Simulation summary

Task: estimate the r2SCAN result for the (110) OsPtSc2 surface (Fm-3m).
Answer: vacuum work function 4.2 eV

Q: What does r2SCAN give for Sr2GaSnN (P21/m)?
A: The total magnetic moment per atom is 0.0 μB per atom.

Q: What does RPBE against the same mixture relaxed again give for MnScSi2 (Pbam) (compare: mixture)?
A: The RPBE formation energy with respect to the mixture of competing phases is -3 meV atom⁻¹.

Q: What does r2SCAN give for interstitial S in MnGeN2 (Pna21)?
A: The binding energy Eb of one inserted S atom is -3.37 eV, the relaxation volume of one S interstitial is 19.1 Å3 and the S-induced change in net cell magnetic moment (one atom added) is 0.00 μB.

Q: What does r2SCAN+rVV10 give for the (11-20) AsSb2Te surface (R-3m)?
A: The vacuum work function is 4.4 eV.

Task: estimate the r2SCAN result for B8CoRh18Zn10 (P4/mbm).
Answer: highest magnetic moment on any atom 2.26 μB, saturation magnetic polarisation Js 0.00 T, modulus of the electron spin polarization P(EF) 0.00 % and min(E_non-FM) − EFM -55 meV per magnetic atom

Q: What does r2SCAN+rVV10 give for PbPtTe (P2_13)?
A: The atomic volume is 24 Å³ per atom.

Q: What does HSE06 give for Al2O7Si2 (C2/c)?
A: The calculated minimum direct band gap is 7.20 eV.

Task: estimate the HSE06 result for GaO5SrTa (C2/c).
Answer: calculated E_gap 5.2 eV

Q: What does r2SCAN give for the (104) Co3FeGa4 surface (P4/mmm)?
A: The surface energy γ is 1.5 J m⁻².

Task: estimate the r2SCAN result for AsNb3 (Pm-3n).
Answer: atomic volume 17 Å³ per atom
Experiment gives AsNb3 (P42/n) a volume of 17.22 Å³/atom (diffraction).

Q: What does r2SCAN+rVV10 give for La10Se19 (P42/n)?
A: The mass density is 6.27 g cm⁻³, the ΔE vs. competing phases is -5 meV atom⁻¹ and the atomization energy per atom is 5.33 eV per atom.